DFT results

At the HSE06 level, C9H20Cl2N2O5Pt (P-1) shows a theoretical bandgap energy of 4.1 eV.
According to r2SCAN, CaPt3Ge2 (P6/mmm) has a theoretical bandgap energy of 0.0 eV.
According to HSE06, Ba6SeS4 (Cmcm) has a theoretical bandgap energy of 0.0 eV.
At the HSE06 level, InPS4 (P-42c) shows a theoretical bandgap energy of 3.3 eV. In the lab, InPS4 (I-4) shows a band gap of 3.44 eV.
According to HSE06, K2ErYTe4 (P2/m) (remark: 4f levels left out) has a theoretical bandgap energy of 1.9 eV.
At the r2SCAN+U level, CsCr2SnO8 (C2/m) shows a theoretical bandgap energy of 0.0 eV.
According to r2SCAN+U+rVV10, Na5CrCl8 (Cmmm) has a theoretical bandgap energy of 3.0 eV.
At the r2SCAN level, La2Pt3Ge (Pmm2) shows a theoretical bandgap energy of 0.0 eV.
According to r2SCAN+rVV10, CaYAsSe (R3m) has a theoretical bandgap energy of 0.8 eV.
At the HSE06 level, AgCu2MgO2(SeO4)2 (P1) shows a theoretical bandgap energy of 1.8 eV.
According to HSE06, lithium iron silicate (P21/c) has a theoretical bandgap energy of 3.6 eV.
According to r2SCAN, Y2Co3Ru (R-3m) has a theoretical bandgap energy of 0.0 eV.
At the r2SCAN+U level, RaCo2(PO4)2·H2O (C2) shows a theoretical bandgap energy of 3.8 eV.
At the HSE06 level, CoBrF (C2/m) shows a theoretical bandgap energy of 3.6 eV.
At the HSE06 level, AgRhO2 (P63/mmc) shows a theoretical bandgap energy of 2.1 eV. Measurements on AgRhO2 (R-3m) find an optical gap of 1.7 eV (the onset of absorption, at an unstated temperature, by diffuse reflectance, on a powder in KBr).
According to HSE06, NaCuRe2O8 (C2/m) has a theoretical bandgap energy of 2.1 eV.
According to r2SCAN+U+rVV10, CsNiSbCl6 (P312) has a theoretical bandgap energy of 2.6 eV.
At the HSE06 level, C12H14O6 (P21/c) shows a theoretical bandgap energy of 3.2 eV.
According to HSE06, Rb2NaCrO4 (P21) has a theoretical bandgap energy of 2.5 eV.
According to HSE06, Ba4GaBr3 (P2/c) has a theoretical bandgap energy of 0.0 eV.
According to HSE06, Cu3ZnV4O14 (P1) has a theoretical bandgap energy of 3.3 eV.
According to HSE06, La2Pd3PtSn2 (P3m1) has a theoretical bandgap energy of 0.0 eV.
At the HSE06 level, Ba2Mo2F11 (P32) shows a theoretical bandgap energy of 1.6 eV.
At the HSE06 level, C6H8BKN4 (Cmc21) shows a theoretical bandgap energy of 5.8 eV.